Crystal; Symmetry; System; Method; Remark; Calculated band gap [eV]; observed
MoNiAs; P-62m; (10-10) facet, 20.6 Å slab; N12; -; 0.00; -
HfZr2C3; -; thin film exposing the (10-10) face, around 11 Å thick, {211} surface in the parent cubic setting, substitutional B on the outermost C sites; HSE06 hybrid DFT; -; 0.00; -
PdNiGe2; P2_1/m; -; r2SCAN meta-GGA; -; 0.00; -
Mg5Au3; I4/mcm; -; HSE06 hybrid DFT; -; 0.00; -
Ba2CaPbTi4O12; Fmm2; -; GW (G0W0 from r2SCAN); -; 4.04; -
Sr8Ag; I4/mmm; (100) facet, 6.8 Å slab; r2SCAN meta-GGA; -; 0.00; -
anti-rutile Ti2N; -; (001) facet, 4.5 Å slab; BLYP; -; 0.00; -
YS2; P-1; -; HSE06 hybrid DFT; -; 2.87; -
BaScCuSe3; P2_1/m; (010) facet, 6.0 Å slab; DFT (PBEsol); -; 0.79; -
RhNi2Zn3; P4/mmm; (101) facet, 5.5 Å slab; AM05; -; 0.00; -
MgVI4; P2/m; -; HSE06+D3; -; 3.47; -
InAlPAs; Pmn2_1; -; HSE06@PBE; -; 1.97; -
Ir2BiAsS2; P2_1; -; GW (G0W0 from r2SCAN); -; 1.43; -
Na2Li2V4Se5S3; Cm; -; HSE06 hybrid DFT; -; 0.68; -
VW8; I4/mmm; -; HSE06 hybrid DFT; -; 0.00; -
SiBiTe3; R-3; -; r2SCAN meta-GGA; -; 1.11; band gap = 0.25 eV (infrared absorption edge)
Ni2AuInSb; P3m1; -; DFT (PBEsol); -; 0.00; -
SrLa5Ag6; -; thin film exposing the (010) face, around 8 Å thick, {110} surface in the parent cubic setting, substitutional Cu on the outermost Ag sites; HSE06 hybrid DFT; -; 0.00; -
CaMg2Cu2; -; thin film exposing the (010) face, slab thickness of about 9 Å, indexed in the ordered cell, Mg atoms nearest the surface replaced with Cd; DFT (PBEsol); -; 0.00; -
ZrPd3; I4/mmm; (100) facet, 5.9 Å slab; PBEsol+DMFT; -; 0.00; -
Bi2Sb2S3Te3; P2/m; 2D slab, 3 layers thick; HSE06+D3; -; 0.47; -
CaAuSb; P63mc; (10-10) surface, 8.1 Å film; HSE06 hybrid DFT; -; 0.88; -
MgCd2Ga; Cmcm; -; HSE06 hybrid DFT; -; 0.00; -
CaYIr2Ga; Imm2; (100) surface, 10.1 Å film; HSE06 hybrid DFT; -; 0.00; -
Ni6GeTe2; I4mm; (100) facet, 7.4 Å slab; HSE06 hybrid DFT; -; 0.00; -
Rb2In2As2O; C2/m; (010) facet, 4.3 Å slab; DFT (PBEsol); -; 0.61; -
La2PdAl2; C2/m; (110) facet, 8.4 Å slab; HISS; -; 0.00; -
Ti2Pd2Ag; -; thin film exposing the (100) face, slab thickness of about 15 Å, indexed in the ordered cell, Pd atoms nearest the surface replaced with Cu; DFT (PBEsol); -; 0.00; -
Fe2Co3Pd3; P3m1; (11-20) facet, 5.3 Å slab; HSE06 hybrid DFT; -; 0.00; -
ScPt2In; -; thin film exposing the (110) face, ca. 9 Å thick, outermost indium exchanged for gallium; HSE06 hybrid DFT; -; 0.00; -
Sc3Ru2Pt; -; (101) film, about 12 Å thick ({310} on the underlying cubic axes), with Co for the outermost Ru; HSE06 hybrid DFT; -; 0.00; -
Rb4PtAs2; R-3m; -; r2SCAN+SOC; doubtful: so small a gap may close between the k-points; 0.03; -